First-principles data

1. CuAl₃As₂Te₂ [No. 115]: HSE06 density 4.532 g/cc, mean distance to the closest neighbouring atom 2.516 Å, lattice constant a 4.123 Å, lattice constant c 11.85 Å, ⟨d⟩ from the Al site to its 4 NNs 2.529 Å
2. Ti₃Zn₂Al [No. 123]: PET-OMat-S (machine-learned potential) (remark: without LO-TO splitting) highest Γ-point phonon frequency 295 cm⁻¹
3. TeSe2 [C2], +1.6% uniaxial strain along [010], other dimensions held: optPBE-vdW (remark: doubtful: it relaxed to a cell whose proportions differ from the given one's by over 8%; without LO-TO splitting) highest Γ-point phonon frequency 173 cm⁻¹
4. CsGaS2 [R-3m]: DD-PBE0 calculated direct gap Eg,dir 2.943 eV
5. Ti2GaN [R-3m]: r2SCAN density 5.763 g/cc, mean distance to the closest neighbouring atom 2.254 Å, lattice constant a 2.992 Å, lattice constant c 20.00 Å, shortest distance between gallium and a neighbouring atom 2.780 Å [experiment: Ti2GaN (P63/mmc): density = 5.75 g/cm³ (theoretical density from lattice parameters)]
6. InAl4Sb5 [Imm2], +1.5% biaxial strain in the (001) plane: PBEsol average volume per atom 30.6 Å³/atom
7. NiRhPt₄Al₆ [No. 139]: r2SCAN density 10.92 g/cc, mean distance to the closest neighbouring atom 2.547 Å, lattice constant a 4.038 Å, lattice constant c 20.58 Å, ⟨d⟩ from the Ni site to its 8 NNs 2.553 Å
8. GaAl₂N₃ [No. 119], uniaxial strain ε = -4.5% along [001]: PBEsol average volume per atom 10.6 Å³/atom
9. BaZn₂SiSn [No. 107]: optPBE-vdW average volume per atom 24.0 Å³/atom
10. Zn₄OTe₃ [No. 215], under biaxial strain of +1.5% in the (001) plane: AM05 (remark: doubtful) N(E) within ~0.2 eV of EF 0.220 states/eV per atom
11. IrIn₆ [No. 123], under biaxial strain of -2% in the (001) plane: PBEsol N(E) within ~0.2 eV of EF 0.491 states/eV per atom, mean biaxial stress (tension positive) -1.308 GPa
12. ordered In₀.₇₅Ga₀.₂₅P [No. 25]: PBEsol calculated E_gap 0.72 eV [experiment: In0.75Ga0.25P (P63mc): band gap = 1.6 eV (nanostructure, 10 K, photoluminescence assigned to band-to-band emission)]
13. LuNbN2 [P63/mmc]: r2SCAN (remark: without LO-TO splitting) highest Γ-point phonon frequency 673 cm⁻¹
14. LuAg₂In [No. 139]: PBEsol N(E) within ~0.4 eV of EF 0.338 states/eV per atom
15. ordered Sr₂Se₀.₅S₂.₅ [No. 8]: AM05 (remark: doubtful: it includes the strain energy of another functional's geometry) formation energy from the elements -1.53 eV/atom
16. Cs₂Sr₂PBi [No. 99]: PBEsol average volume per atom 42.6 Å³/atom